Simulation summary

formula; space group; system; experimental value; theory; remark; result
ordered Hf0.5Ti2.5MoGa2; C2/m; -; -; DFT-PBEsol; -; average volume per atom 16 Å^3/atom
IrRhCuGa; F-43m; -; -; optB86b-vdW; -; E_form -0.3 eV/atom
Rb2ZnCl4; I4/mmm; -; Rb2ZnCl4 (Pnma): volume = 29.95 Å³/atom (diffraction); hybrid DFT (HSE06); -; average volume per atom 29 Å^3/atom
ordered Mg0.25Zn0.75O; R-3m; pressurized to 2 GPa; -; rigid-ion Morse (force field); -; average volume per atom 9 Å^3/atom
ZrIrAuZn; I-4m2; -; -; r2SCAN+D3(BJ); -; average volume per atom 16 Å^3/atom
Ag3UO4; I4/mmm; -; -; MACE-MPA-0 (machine-learned potential); -; wavenumber of the lowest-lying optical phonon at the Brillouin zone centre (negative if imaginary) -47.53 cm^-1
HfZrWC2; R3m; -; -; SevenNet-0 (machine-learned potential); -; average volume per atom 14 Å^3/atom
LaCaSi4; I-4m2; -; -; r2SCAN+SOC; -; electronic density of states near the Fermi level (within about 0.2 eV) 0.299 states/eV per atom
Ge2Si3C3; P3m1; -; -; DFT (r2SCAN); without LO-TO splitting; highest optical phonon frequency at Γ 809 cm^-1
LaCoGa3; I4mm; -; -; DFT (LDA); -; E_form -0.5 eV/atom
YPd2Al; P6_3/mmc; pressurized to 9 GPa; -; DFT-PBEsol; without LO-TO splitting; highest optical phonon frequency at Γ 327 cm^-1
RhSn2; Fm-3m; +1% biaxial strain in the (001) plane; -; N12; without LO-TO splitting; highest optical phonon frequency at Γ 161 cm^-1